We ran PBE on Ni2TeCS2 in P21 (-1% biaxial strain in the (001) plane) and found that its longest center-to-vertex distance in the C coordination polyhedron is 2.079 Å and its (001) out-of-plane strain is 1.045 %. We ran EAM (force field) on TiTaW2Co12 in Amm2 (remark: without LO-TO splitting) and found that its highest-frequency Γ mode without LO–TO splitting is 327 cm^-1. When dicobalt boride in I4/mcm (+3% isotropic strain within the (001) plane) is calculated with LDA, the net spin moment is 0.58 Bohr magnetons per atom. Measurements on unstrained Co2B (I4/mcm) find a saturation moment per atom of 0.507 μB (printed per 3d atom). When Mn2FeCo3Ni6 in Pmm2 (-0.8% isotropic strain within the (001) plane) is calculated with PBE, the length of lattice vector a is 3.518 Å, the b-axis lattice constant is 3.521 Å, the cell length c is 10.80 Å, the D_calc is 8.624 g/cc, the nearest-neighbor distance averaged over all atoms is 2.489 Å and the shortest bond length from Mn to its first coordination sphere is 2.489 Å. We ran HSEsol on PbSnSbF in Amm2 and found that its theoretical Eg is 0.00 eV. We ran PBE on ordered CdSe0.5Te0.5 in P3m1 (biaxially strained by +3% in the (0001) plane, cell otherwise fixed) (remark: doubtful: the gap is so narrow that the bands may be crossed or inverted) and found that its theoretical smallest direct gap is 0.122 eV. We ran revPBE on ordered Sn0.75Si0.25O2 in Immm (biaxially strained by +2.25% in the (001) plane, cell otherwise fixed) and found that its CBM effective mass is 0.19 m_0. When ordered Hf0.8Zr0.2C in R-3m is calculated with r2SCAN, the DOS within ~0.2 eV of EF is 0.120 states/eV per atom. We ran rev-vdW-DF2 on β-NaFeO2-type zinc germanium dinitride and found that its CBM effective mass is 0.17 m_0. When YMg3Si2 in P6/mmm (at 1 gigapascals) is calculated with PBEsol, the cell volume per atom is 19.9 Å^3/atom. We ran r2SCAN on MnFe2Co4Ni5 in Pmmm (remark: doubtful: it includes the strain energy of another functional's geometry) and found that its formation enthalpy is -0.07 eV atom⁻¹. We ran GW (G₀W₀@PBE) on rutile germanium(IV) oxide (+2% isotropic strain within the (100) plane) and found that its theoretical Eg is 2.57 eV. When unstrained GeO2 (rutile, P42/mnm) is measured, the band gap is 4.68 eV (10 K, optical absorption). We ran PBEsol on Mg2Si in Fm-3m and found that its theoretical Eg is 0.25 eV. As measured, Mg2Si (Fm-3m) has a band gap of 0.77 eV (antifluorite, 0 K). When ordered TaWS2.5Se1.5 in Cm (+4.5% isotropic strain within the (100) plane) is calculated with PBE+D3(BJ), the cell volume per atom is 20.6 Å^3/atom. We ran Stillinger-Weber (force field) on HgZnSSe in R3m (-1% uniaxial strain along [0001]) and found that its cell volume per atom is 23.9 Å^3/atom. We ran PBE on zeta′-Au5Sn and found that its DOS within ~0.2 eV of EF is 0.270 states/eV per atom.